Calculated properties

Formula, Space group, Case, observed, Theory, Remark, Result
ordered YSc0.5Ga0.5N2, R3m, -, -, DFT-PBEsol, -, electron band mass 0.29 m0
FeSi-type RuSi, -, +2.4% isotropic strain within the (001) plane, -, SevenNet-0 (machine-learned potential), -, volume 13.1 Å³/atom
ordered Sn0.5Si0.5O2, Cmmm, -0.5% isotropic strain within the (001) plane, -, DFT-PBEsol, -, volume 9.9 Å³/atom
SnPb7, Pmm2, -, -, MACE-MPA-0 (machine-learned potential), -, K0 25 GPa
stannite Cu2CdGeSe4, I-42m, -3.6% biaxial strain in the (001) plane, -, DFT-r2SCAN, -, total energy per atom referenced to zero strain 14.75 meV atom⁻¹; mean in-plane stress σ∥ (positive = tensile) -2.847 GPa
rock-salt CaS, Fm-3m, +4.5% shear strain between [110] and [001], -, DFT-PBE, -, mean distance to the closest neighbouring atom 2.859 Å; shortest Ca–neighbor distance in the first coordination shell 2.859 Å; longest Ca–neighbour distance in the first coordination sphere 2.859 Å
trirutile Cr2O6W, P42/mnm, -, -, DFT-r2SCAN, -, total magnetic moment per atom 0.67 Bohr magnetons per atom
4H-Ge, P63/mmc, -, "Ge (Fd-3m): transverse speed of sound = 3.1 km/s (293 K), Debye temperature = 375 K (0 K, from elastic constants)", Tersoff (force field), -, polycrystalline transverse sound velocity 3.301 km/s; θD from elastic constants 383.4 K
hexagonal Na3Sb, P63/mmc, uniaxially strained by +1% along [1-100], unstrained Na3Sb (P63/mmc): volume = 29.48 Å³/atom (diffraction), PET-OMat-S (machine-learned potential), -, volume 30.1 Å³/atom
ordered W0.5Mo0.5Te2, -, "2D sheet, -0.8% equibiaxial in-plane strain", -, DFT-HSE06, -, theoretical band gap 1.61 eV
ordered Sn0.5Si0.5SF, Pmn21, -, -, GLLB-SC, -, theoretical band gap 2.55 eV
Co3Fe, Pmm2, "(010) plane strained biaxially by -3%, remaining dimensions unchanged", -, DFT-PBE, doubtful, DOS within ~0.2 eV of EF 1.064 states/eV per atom; spin polarization around the Fermi energy -61.17 %
Cu5In3O4, C2/m, -, -, DFT-PBEsol, -, volume 15.8 Å³/atom
Al2GaNi2, P3m1, [11-20]–[0001] shear strain: +3%, -, DFT-PBEsol, -, mean distance to the closest neighbouring atom 2.413 Å; shortest Al–neighbor distance in the first coordination shell 2.401 Å; longest Al–neighbour distance in the first coordination sphere 2.921 Å
α-quartz O2Si, P3221, -, "C44 = 57.8 GPa (α (trigonal), single crystal, 298 K), Poisson's ratio = 0.077 (quartz, single crystal, isotropic average), longitudinal speed of sound = 5970 m/s (quartz, mean over crystal orientations), transverse speed of sound = 4.09 km/s (295 K, Voigt-Reuss-Hill average of measured elastic constants), Debye temperature = 602 K (hexagonal, from elastic constants, from elastic data)", PET-OMat-S (machine-learned potential), -, elastic stiffness c44 55.27 GPa; ν_VRH 0.096; longitudinal sound speed in the polycrystalline material 6.251 km/s; polycrystalline transverse sound velocity 4.179 km/s; θD from elastic constants 574.0 K
WNbO4, Cmmm, -, -, DFT-PBE, -, DOS within ~0.2 eV of EF 0.519 states/eV per atom